compound, symmetry, system, method, remark, result, lab value
tetragonal TiZn2Sb, #123, -, PET-OMAD-S (machine-learned potential), -, second-order elastic constant C44 46.16 GPa; VRH Poisson's ratio 0.303; isotropic aggregate V_P 4.591 km/s; polycrystalline transverse sound velocity 2.442 km/s; elastic Debye temperature θ_D 317.8 K, -
orthorhombic TiAuZnAl, #47, -, BLYP, -, E_f -0.37 eV atom⁻¹, -
orthorhombic ordered Rb0.5Li0.5Br, #71, uniaxial [100] strain of +1.5%, DFT-PBEsol, -, lowest ω_opt(Γ) (< 0 if imaginary) 22.29 cm-1; mean clamped-ion dielectric constant 2.805; orientationally averaged refractive index in the long-wavelength limit 1.675, -
cubic ceria, -, +1% biaxial strain parallel to (111), PET-OMat-S+D3(BJ) (machine-learned potential), -, lowest ω_opt(Γ) (< 0 if imaginary) 264.9 cm-1; average lattice thermal conductivity at 300 K 13.08 W m-1 K-1; in-plane (⊥ c) lattice thermal conductivity at 300 K 12.55 W m-1 K-1; κ_L along the c axis at 300 K 14.13 W m-1 K-1; average lattice thermal conductivity of the isotopically pure crystal at 300 K 13.10 W m-1 K-1, "unstrained CeO2 (Fm-3m): thermal conductivity 12 W/(m K) (ceramic, 300 K), thermal conductivity 11.7 W/(m K) (320 K, sample density 6.20 g/cm3); unstrained CeO2 (fluorite, Fm-3m): thermal conductivity 12 W/(m K)"
orthorhombic ordered BaScAs0.5P0.5, #74, -, MS-B86bl, -, electronic DOS in a window of about ±0.4 eV centered on the Fermi energy 0.912 states/eV per atom, -
cubic V3Mo, #225, -, RPA@r²SCAN, -, E_f -0.06 eV atom⁻¹, -
orthorhombic niobium, #70, -, DFT-PBEsol, -, volume 17.8 A^3/atom, Nb (Im-3m): volume 18.56 Å³/atom (diffraction)
cubic TlPN2, #227, -, DFT-PBEsol, doubtful, hole eff. mass (directional harmonic avg.) 0.723 m_0, -
A15 V3Pd, -, -, DFT-r2SCAN, -, volume 13.7 A^3/atom, volume 13.96 Å³/atom (diffraction)
rhombohedral TiVMo2O6, #146, -, PET-OMat-S (machine-learned potential), -, volume 11.8 A^3/atom, -
MgZrCo, Cmcm, at 3 GPa, vdW-DF3-opt1, -, volume 17.4 A^3/atom, -
trigonal Cd4Zn2STe5, #156, -, DFT-r2SCAN, without LO-TO splitting, ω_max(Γ) 278 cm-1, -
Mg2LaTaO6, R-3, -, SevenNet-0 (machine-learned potential), -, volume 13.1 A^3/atom, -
orthorhombic NaLiBeS2, #46, -, DFT-PBEsol, -, electron effective mass m* 0.81 m_0, -
trigonal ZrHfGeS6, #156, -, DFT-HSE06, doubtful: it includes the strain energy of another functional's geometry, E_f -1.19 eV atom⁻¹, -
tetragonal ordered Mg0.25Cd0.25Zn0.5S, #121, uniaxial [110] strain of -0.75%, DFT-r2SCAN, -, average transverse strain 0.229 %, -
Ti2VMo9, Immm, -, DFT-PBEsol, -, isotropic aggregate V_P 6.269 km/s; polycrystalline transverse sound velocity 3.113 km/s; elastic Debye temperature θ_D 421.4 K, -
tetragonal AgZr2Au3, #123, -, DFT-PBEsol, -, E_f -0.41 eV atom⁻¹, -
Cd2ZnS3, P63mc, -, DFT-HSE06, doubtful: it includes the strain energy of another functional's geometry, E_f -0.78 eV atom⁻¹, -
cubic CrFe4Cu, #216, -, DFT-r2SCAN, -, net magnetization 2.42 μB/atom, -
tetragonal Zr4HfRu, #123, -, DFT (LDA), -, computed band-gap energy 0.00 eV, -
orthorhombic SrCaAu2Zn, #44, uniaxial [001] strain of +2%, DFT-r2SCAN, -, lowest ω_opt(Γ) (< 0 if imaginary) 54.19 cm-1, -
orthorhombic ordered Mg0.4Cd0.6S0.8Se0.2, #44, -, DFT-PBEsol, -, lowest ω_opt(Γ) (< 0 if imaginary) 38.65 cm-1; mean clamped-ion dielectric constant 5.483; orientationally averaged refractive index in the long-wavelength limit 2.341, -
rhombohedral InScO3, #161, -, DFT (LDA), -, volume 11.7 A^3/atom, -